First-principles data

r2SCAN predicts that Ni3Sn4 (C2/m) has a unit cell dimension a of 12.18 angstrom, a unit cell dimension b of 4.059 angstrom, a c of 5.202 angstrom, a density of 8.707 g/cm³, a mean nearest-neighbour (NN) spacing of 2.584 angstrom and a β (conventional cell) of 105.1 °. Experimentally, it has a = 12.214, b = 4.06, c = 5.219 Å (diffraction, on the paper's own axes) and a density of 8.64 g/cm³.
r2SCAN predicts that SrCaHgF6 (Imm2) (remark: without LO-TO splitting) has a top zone-centre optical mode of 363 cm-1.
r2SCAN predicts that CuNiRhSi (F-43m) has a density of 8.990 g/cm³, a mean nearest-neighbour (NN) spacing of 2.477 angstrom, a unit cell dimension a of 5.719 angstrom and an average distance from the Si site to its 8 nearest neighbors of 2.477 angstrom.
PBEsol gives RuMnP4 (P2/m) (fixed MnRuAs4 cell) (remark: without LO-TO splitting) a top zone-centre optical mode of 381 cm-1.
SevenNet-l3i5 (machine-learned potential) gives AuPdYMg (F-43m) a wavenumber of the lowest-lying optical phonon at the Brillouin zone centre (negative if imaginary) of 56.72 cm-1.
PBEsol predicts that VMoO2 (R-3m) has a wavenumber of the lowest-lying optical phonon at the Brillouin zone centre (negative if imaginary) of 141.7 cm-1.
optB88-vdW predicts that VIn2AsO8 (Amm2) (remark: doubtful: it includes the strain energy of another functional's geometry) has an enthalpy of formation of -1.80 eV atom⁻¹.
r2SCAN gives LiSrSF (P4/nmm) an εs of 10.0.
PBEsol gives Rh2RuTi (P4/mmm) (fixed TiRuNi2 cell) a product of resistivity and electron mean free path in the ab plane of 5.132 10⁻¹⁶ Ω m² and a ρλ figure of merit for c-axis transport of 4.775 10⁻¹⁶ Ω m².
WC gives CrTiCN (R3m) (at 7.5 GPa) a net magnetic moment μ of 0.44 μ_B/atom.
r2SCAN+rVV10 gives LiAlTe2 (lithium aluminum telluride) (P3m1) a mean atomic volume of 26.2 Å3/atom.
HSE06 gives MgGeSe2 (P-3m1) an electron effective mass of 0.17 m0.
PBEsol predicts that ZnMg3RbPAs2 (Pmm2) (remark: doubtful) has a mean clamped-ion dielectric constant of 8.353 and a static refractive index n(0) averaged over directions of 2.890.
MACE-MPA-0 (machine-learned potential) gives PbNb2O6 (lead metaniobate) (C2/m) ((001) biaxial strain, ε∥ = +3%, ε⊥ = 0) a wavenumber of the lowest-lying optical phonon at the Brillouin zone centre (negative if imaginary) of 40.15 cm-1.
PBEsol gives CdPtW (P4/nmm) ((001) biaxial strain, ε = +1.5%) a mean atomic volume of 16.8 Å3/atom.
rVV10 gives MgTaI4 (R-3m) a K0 of 24 GPa.
PBEsol predicts that Zn5Cd2STe6 (R3m) has an elastic constant C33 of 92.98 GPa, an elastic constant C44 of 17.11 GPa, a Poisson's ratio (Voigt–Reuss–Hill average) of 0.321, a longitudinal wave velocity of the polycrystalline aggregate of 3.642 km/s, a transverse acoustic velocity vT in polycrystalline form of 1.870 km/s and a Debye temperature from elastic constants of 204.6 K.
HSEsol predicts that InKCl3 (R3) ((0001) biaxial strain, ε = +0.5%) has a calculated bandgap of 2.97 eV.
MACE-MPA-0 (machine-learned potential) gives ZnAu6Mo (P4/mmm) (remark: without LO-TO splitting) a top zone-centre optical mode of 144 cm-1.
r2SCAN predicts that HgBeGeSe4 (I-4) has a mean atomic volume of 24.3 Å3/atom.
PBEsol predicts that ZnLiRbSe2 (I-4m2) (remark: without LO-TO splitting) has a top zone-centre optical mode of 376 cm-1.
revTPSS gives W3TaTi2 (Cmmm) a DOS within ~0.2 eV of EF of 1.317 states/eV per atom.
r2SCAN predicts that Ta5V (P4/mmm) (+3% uniaxial strain along [110], other dimensions held) has a mean nearest-neighbour (NN) spacing of 2.803 angstrom, a minimum first-shell coordination distance d_min of Ta of 2.757 angstrom and a distance from tantalum to the furthest atom in its first coordination sphere of 3.382 angstrom.
PBEsol gives Al2CuAg (I-4m2) a mean atomic volume of 14.7 Å3/atom.
r2SCAN gives Ti3NbSi2Ge2 (Pm) a bulk resistivity at room temperature of 35.9 μΩ-cm.
PBEsol gives Ag3AuSc2 (P4mm) an elastic constant C33 of 199.4 GPa, an elastic constant C44 of 56.60 GPa and a Poisson's ratio (Voigt–Reuss–Hill average) of 0.327.
PBEsol predicts that ZrCaGeO5 (C2/c) ((001) biaxial strain, ε = -0.8%) has a mean atomic volume of 13.2 Å3/atom.
LDA predicts that tetragonal scheelite bismuth vanadate (+2% [001] uniaxial strain) has a calculated bandgap of 2.09 eV.
SG4 gives SnLa (Cmcm) an enthalpy of formation of -0.90 eV atom⁻¹.
HSE06 gives Ti3SnC (Pm-3m) a mean atomic volume of 14.9 Å3/atom.
HSE06 gives 4H-Ag (P63/mmc) (+2.4% uniaxial strain along [11-20]) (remark: without LO-TO splitting) a top zone-centre optical mode of 152 cm-1.
HSE12s gives Sn3Ge2C (I-4m2) (-2% [001] uniaxial strain) a DOS within ~0.2 eV of EF of 0.043 states/eV per atom, an E_strained − E_unstrained of 2.551 meV per atom and a uniaxial stress (tension positive) of -1.741 GPa.